DFT results

| compound | space group | system | theory | result | measured |
|---|---|---|---|---|---|
| K2Co3TiF12 | R-3m | - | PBE+U | length of lattice vector a 7.318 Å; lattice constant c 18.99 Å | - |
| CoRhRuTa | #47 | under 7.5 GPa | GGA-PBE | length of lattice vector a 3.745 Å; lattice parameter b 3.783 Å; lattice constant c 3.824 Å; D_calc 13.60 g/cm3; avg. NN distance rNN 2.662 Å | - |
| Fe₃LaB₄O₁₂ | #5 | - | PBE+U | length of lattice vector a 7.621 Å; lattice parameter b 9.716 Å; lattice constant c 6.171 Å; cell angle beta (conventional cell) 112.4 degrees | - |
| SnSiO₄ | #65 | biaxially strained by +1% in the (010) plane | GGA-PBEsol | length of lattice vector a 6.338 Å; lattice parameter b 6.423 Å; lattice constant c 2.986 Å; D_calc 5.759 g/cm3; avg. NN distance rNN 1.855 Å; shortest O–neighbor distance in the first coordination shell 1.780 Å | - |
| WTiS₂Te₂ | #187 | under 1 GPa | r2SCAN+rVV10 | length of lattice vector a 3.310 Å; lattice constant c 13.51 Å; D_calc 7.136 g/cm3; avg. NN distance rNN 2.596 Å; W-site bond length averaged over the 6 nearest neighbours 2.441 Å | - |
| LaCrGe3 | P63/mmc | - | GGA-PBE | length of lattice vector a 6.211 Å; lattice constant c 5.758 Å; D_calc 7.058 g/cm3; avg. NN distance rNN 2.633 Å; shortest Ge–neighbor distance in the first coordination shell 2.512 Å; longest Ge bond length in the first coordination shell 2.646 Å | a = 6.2, c = 5.766 Å (single crystal, 295 K, single-crystal X-ray diffraction) |
| corundum-type vanadium sesquioxide | - | ferromagnetic order | GGA-PBE | length of lattice vector a 4.859 Å; lattice constant c 14.33 Å; D_calc 5.096 g/cm3; avg. NN distance rNN 1.972 Å | V2O3 (D5_1 type (corundum), R-3c): a = 4.94, c = 13.95 Å; V2O3 (R-3c): density 4.84 g/cm³ |
| TiHfN₂ | #156 | uniaxial strain ε = -0.5% along [11̄00] | GGA-PBEsol | length of lattice vector a 3.083 Å; lattice constant c 15.02 Å; D_calc 10.22 g/cm3; avg. NN distance rNN 2.162 Å; shortest N–neighbor distance in the first coordination shell 2.120 Å; longest N bond length in the first coordination shell 2.231 Å | - |
| AlBiO₃ | #160 | - | r²SCAN | length of lattice vector a 5.369 Å; lattice constant c 6.717 Å; D_calc 8.435 g/cm3; avg. NN distance rNN 1.941 Å | AlBiO3 (perovskite, R3c): density 8.201 g/cm³ (from unit-cell volume) |
| PtSnSe₄ | #164 | biaxially strained by -1% in the (0001) plane | rVV10 | length of lattice vector a 3.844 Å; lattice constant c 11.31 Å; D_calc 7.222 g/cm3; avg. NN distance rNN 2.669 Å; shortest Pt–neighbor distance in the first coordination shell 2.575 Å; longest Pt bond length in the first coordination shell 2.575 Å | - |
| AlInNSb | #156 | - | GGA-PBEsol | length of lattice vector a 3.877 Å; lattice constant c 6.567 Å; D_calc 5.393 g/cm3; avg. NN distance rNN 2.157 Å; shortest N–neighbor distance in the first coordination shell 1.863 Å; longest N bond length in the first coordination shell 1.863 Å | - |
| GaInN₂ | #156 | - | GGA-PBEsol | length of lattice vector a 3.354 Å; lattice constant c 5.500 Å; D_calc 6.587 g/cm3; avg. NN distance rNN 1.993 Å; shortest Ga–neighbor distance in the first coordination shell 1.923 Å; longest Ga bond length in the first coordination shell 2.024 Å | - |
| NiBrI | #160 | - | rev-vdW-DF2 | length of lattice vector a 3.797 Å; lattice constant c 18.35 Å; D_calc 5.774 g/cm3; avg. NN distance rNN 2.618 Å; shortest Ni–neighbor distance in the first coordination shell 2.590 Å; longest Ni bond length in the first coordination shell 2.673 Å | - |
| NiFe₃B₄ | #6 | - | GGA-PBE | length of lattice vector a 3.993 Å; lattice parameter b 2.957 Å; lattice constant c 5.414 Å; D_calc 7.000 g/cm3; avg. NN distance rNN 1.961 Å; cell angle beta (conventional cell) 90.70 degrees | - |
| Sn₃Si | #115 | - | GGA-PBEsol | length of lattice vector a 4.419 Å; lattice constant c 6.288 Å; D_calc 5.195 g/cm3; avg. NN distance rNN 2.676 Å | - |
| matlockite (PbFCl) | #129 | - | GGA-PBEsol | length of lattice vector a 4.068 Å; lattice constant c 7.193 Å; D_calc 7.299 g/cm3; avg. NN distance rNN 2.702 Å; shortest Cl–neighbor distance in the first coordination shell 3.061 Å; longest Cl bond length in the first coordination shell 3.570 Å | a = 4.106, c = 7.23 Å (matlockite, 299 K, X-ray diffraction), density 7.11 g/cm³ (single crystal) |
| Si₇C | #38 | biaxially strained by -2.4% in the (001) plane | r²SCAN | length of lattice vector a 3.556 Å; lattice parameter b 7.178 Å; lattice constant c 10.57 Å; D_calc 2.567 g/cm3; avg. NN distance rNN 2.123 Å; shortest Si–neighbor distance in the first coordination shell 1.977 Å | - |
| CuIr₂ | #140 | biaxially strained by -1% in the (001) plane | GGA-PBEsol | length of lattice vector a 6.056 Å; lattice constant c 4.366 Å; D_calc 18.59 g/cm3; avg. NN distance rNN 2.394 Å; shortest Ir–neighbor distance in the first coordination shell 2.500 Å; longest Ir bond length in the first coordination shell 2.818 Å | - |
| Ni₄CoTi₃Si₄ | #6 | - | GGA-PBEsol | length of lattice vector a 5.906 Å; lattice parameter b 3.602 Å; lattice constant c 6.948 Å; D_calc 6.181 g/cm3; avg. NN distance rNN 2.333 Å; cell angle beta (conventional cell) 92.38 degrees | - |
| Cu3Fe2CoO6 | C2/m | - | PBE+U | length of lattice vector a 15.95 Å; lattice parameter b 2.935 Å; lattice constant c 5.676 Å; cell angle beta (conventional cell) 108.6 degrees | - |
| GeSiO₄ | #7 | biaxially strained by -1.5% in the (001) plane | DFT-LDA | length of lattice vector a 4.901 Å; lattice parameter b 4.958 Å; lattice constant c 8.506 Å; D_calc 3.236 g/cm3; avg. NN distance rNN 1.640 Å; shortest Si–neighbor distance in the first coordination shell 1.619 Å | - |
| In₂PAs | #8 | biaxially strained by +1.6% in the (001) plane | GGA-PBEsol | length of lattice vector a 22.33 Å; lattice parameter b 4.302 Å; lattice constant c 7.275 Å; D_calc 5.086 g/cm3; avg. NN distance rNN 2.583 Å; shortest As–neighbor distance in the first coordination shell 2.617 Å | - |
| NiAuIn2 | P2/m | - | GGA-PBEsol | length of lattice vector a 5.572 Å; lattice parameter b 4.479 Å; lattice constant c 9.302 Å; D_calc 10.41 g/cm3; avg. NN distance rNN 2.657 Å; cell angle beta (conventional cell) 90.26 degrees | - |
| NaMnAs | P4/nmm | -1.2% biaxial strain in the (110) plane | GGA-PBEsol | length of lattice vector a 4.017 Å; lattice constant c 6.941 Å; D_calc 4.533 g/cm3; avg. NN distance rNN 2.646 Å; shortest Na–neighbor distance in the first coordination shell 2.994 Å; longest Na bond length in the first coordination shell 3.504 Å | unstrained NaMnAs (Cu2Sb type, P4/nmm): density 4.09 g/cm³ (measured density); unstrained NaMnAs (P4/nmm): a = 4.206, c = 7.077 Å (diffraction) |
| sodium iron trifluoride (NaFeF₃) | #63 | spin polarisation off | GGA-PBE | length of lattice vector a 3.048 Å; lattice parameter b 9.980 Å; lattice constant c 7.306 Å; D_calc 4.059 g/cm3; avg. NN distance rNN 2.049 Å | NaFeF3 (Cmcm): a = 3.138, b = 10.209, c = 7.459 Å (on the paper's own axes) |
| NbW₂TiS₈ | #156 | biaxially strained by +2% in the (0001) plane | PBE+D3(BJ) | length of lattice vector a 3.286 Å; lattice constant c 23.71 Å; D_calc 5.729 g/cm3; avg. NN distance rNN 2.438 Å; shortest S–neighbor distance in the first coordination shell 2.416 Å; longest S bond length in the first coordination shell 2.466 Å | - |
| ruthenium tetroxide (RuO₄) | #15 | uniaxial strain ε = -0.8% along [001] | r2SCAN+D3(BJ) | length of lattice vector a 9.148 Å; lattice parameter b 4.313 Å; lattice constant c 8.205 Å; D_calc 3.782 g/cm3; avg. NN distance rNN 1.688 Å; shortest O–neighbor distance in the first coordination shell 1.688 Å | unstrained RuO4 (monoclinic, C2/c): density 3.29 g/cm³ (relative density) |
| FeNi₃ | #166 | - | GGA-PBEsol | length of lattice vector a 2.460 Å; lattice constant c 24.18 Å; D_calc 9.117 g/cm3; avg. NN distance rNN 2.460 Å | - |
| BaLiAs | #187 | - | GGA-PBEsol | length of lattice vector a 4.493 Å; lattice constant c 4.537 Å; D_calc 4.588 g/cm3; avg. NN distance rNN 2.878 Å | - |
| Y3Fe3Ge2Si | P63/mmc | - | GGA-PBE | length of lattice vector a 4.149 Å; lattice constant c 22.66 Å | - |
| Pd₄SiGe | #187 | under 6 GPa | GGA-PBEsol | length of lattice vector a 4.182 Å; lattice constant c 5.485 Å; D_calc 10.52 g/cm3; avg. NN distance rNN 2.513 Å; shortest Si–neighbor distance in the first coordination shell 2.414 Å; longest Si bond length in the first coordination shell 2.414 Å | - |
| Pt₆Co₅Fe | #65 | biaxially strained by +3% in the (001) plane | GGA-PBE | length of lattice vector a 5.561 Å; lattice parameter b 23.08 Å; lattice constant c 2.652 Å; D_calc 14.84 g/cm3; avg. NN distance rNN 2.652 Å; shortest Pt–neighbor distance in the first coordination shell 2.652 Å | - |